{"formula": "tetragonal YCrPd6", "sg": "P4/mmm", "xc": "HSE06 hybrid DFT", "remark": "not the ground state", "theoretical bandgap energy [eV]": 0.0}
{"formula": "tetragonal Sr2WO4", "sg": "I4/mmm", "xc": "MACE-MPA-0 (machine-learned potential)", "second-order elastic constant C44 [GPa]": 46.79, "ν (Hill average)": 0.307, "polycrystalline longitudinal sound velocity [km/s]": 5.316, "v_t (polycrystal) [km/s]": 2.805, "Debye temperature (elastic) [K]": 379.9}
{"formula": "tetragonal Na2La2NCl5", "sg": "I4/mmm", "xc": "r2SCAN+D3(BJ)", "mean atomic volume [Å^3/atom]": 27}
{"formula": "marcasite FeS2", "xc": "DFT (PBEsol)", "directionally averaged hole effective mass (harmonic mean) [m_0]": 0.791}
{"formula": "C4H8N2O4", "sg": "C2/m", "case": "at 4 GPa", "xc": "HSE06+D3", "remark": "doubtful: two programs disagree under rVV10", "lattice parameter c [Å]": 3.710, "experiment": "C4H8N2O4 (C2/m): a = 8.205, b = 10.506, c = 4.146 Å (X-ray diffraction, on the paper's own axes)"}
{"formula": "Nb2S9", "sg": "C2/c", "xc": "HSE06+D3", "lattice parameter a [Å]": 10.54, "unit cell dimension b [Å]": 12.39, "lattice parameter c [Å]": 7.863, "mass density [g/cc]": 3.084, "average nearest-neighbour interatomic distance [Å]": 2.145, "conventional unit cell angle β [°]": 95.71}
{"formula": "Pd6CoAl2", "sg": "Fmmm", "xc": "HSE12", "remark": "not the ground state", "theoretical bandgap energy [eV]": 0.0}
{"formula": "tetragonal Cd3PbS3Se", "sg": "P4/mmm", "xc": "DFT-LDA", "spectral reflectance at 589 nm [%]": 43.99, "refractive index at 589 nm": 4.471, "extinction coefficient at 589 nm": 1.414, "refractive index at 193 nm": 1.243, "extinction coefficient at 193 nm": 1.867}
{"formula": "2H-ScCuO2", "xc": "rigid-ion Morse (force field)", "mean atomic volume [Å^3/atom]": 13, "experiment": "volume = 12.74 Å³/atom (290 K, diffraction)"}
{"formula": "trigonal CdMg7S5Se3", "sg": "P3m1", "xc": "HSE06 hybrid DFT", "theoretical bandgap energy [eV]": 3.4}
{"formula": "triclinic CdSnGePAs", "sg": "P1", "xc": "DFT-LDA", "Debye temperature (elastic) [K]": 257.0}
{"formula": "MoCu3Co2", "sg": "P-6m2", "xc": "mBEEF", "electronic density of states near the Fermi level (within about 0.2 eV) [states/eV per atom]": 0.592, "spin polarisation near the Fermi level [%]": -26.51, "max. atomic spin moment m_s [μ_B]": 1.956}
{"formula": "HfNi3Si4", "sg": "Pm", "xc": "PET-OMat-S (machine-learned potential)", "E_form [eV atom⁻¹]": -0.4}
{"formula": "monoclinic RbCrI3", "sg": "C2/m", "xc": "rev-vdW-DF2", "max. atomic spin moment m_s [μ_B]": 3.671}
{"formula": "Pb4PSbBr2", "sg": "P2/m", "xc": "r2SCAN meta-GGA", "avg. NN distance at the P site (6 neighbors) [Å]": 2.945}
{"formula": "tetragonal NbCo3", "sg": "I4/mmm", "xc": "WC", "theoretical bandgap energy [eV]": 0.0}
{"formula": "CH2ClI", "sg": "Pna21", "case": "at 4 GPa", "xc": "r2SCAN+D3(BJ)", "maximum first-shell Cl–neighbour separation r_max [Å]": 1.758, "volume change [%]": -20.94}
{"formula": "tetragonal LuIrSi3", "sg": "I4mm", "xc": "PET-OMat-S (machine-learned potential)", "lowest Γ-point phonon frequency excluding acoustic modes (imaginary reported as negative) [1/cm]": 82.18}
{"formula": "monoclinic InGaAl4Sb4As2", "sg": "Cm", "xc": "DFT (PBEsol)", "E_form [eV atom⁻¹]": -0.2}
{"formula": "tetragonal Sc4SnSb2Se", "sg": "I-42m", "xc": "r2SCAN meta-GGA", "mass density [g/cc]": 3.808, "average nearest-neighbour interatomic distance [Å]": 2.756, "lattice parameter a [Å]": 6.420, "lattice parameter c [Å]": 13.14, "avg. NN distance at the Sc site (4 neighbors) [Å]": 2.803}
{"formula": "orthorhombic HgPb2SnS4", "sg": "Cmmm", "xc": "HSE06 hybrid DFT", "electronic density of states near the Fermi level (within about 0.2 eV) [states/eV per atom]": 0.043}
{"formula": "monoclinic Mg5VO6", "sg": "C2/m", "xc": "rVV10+U+SOC", "max. atomic spin moment m_s [μ_B]": 2.665, "largest orbital moment magnitude on any atom [μ_B]": 0.027}
{"formula": "cubic HfVIr6", "sg": "Fm-3m", "xc": "SevenNet-0 (machine-learned potential)", "polycrystalline longitudinal sound velocity [km/s]": 4.514, "v_t (polycrystal) [km/s]": 1.962, "Debye temperature (elastic) [K]": 267.9}
{"formula": "orthorhombic ScWCr", "sg": "Imma", "xc": "r2SCAN meta-GGA", "electronic density of states near the Fermi level (within about 0.2 eV) [states/eV per atom]": 1.185}